{"formula": "PdCoO2 delafossite", "xc": "DFT (PBE)", "lattice constant a [Å]": 2.862, "lattice constant c [Å]": 17.91, "density [g/cm³]": 7.740, "mean distance to the nearest neighbour [Å]": 1.939, "shortest distance between two atoms [Å]": 1.911, "measured": "a = 2.83, c = 17.73 Å (3R delafossite, 300 K)"}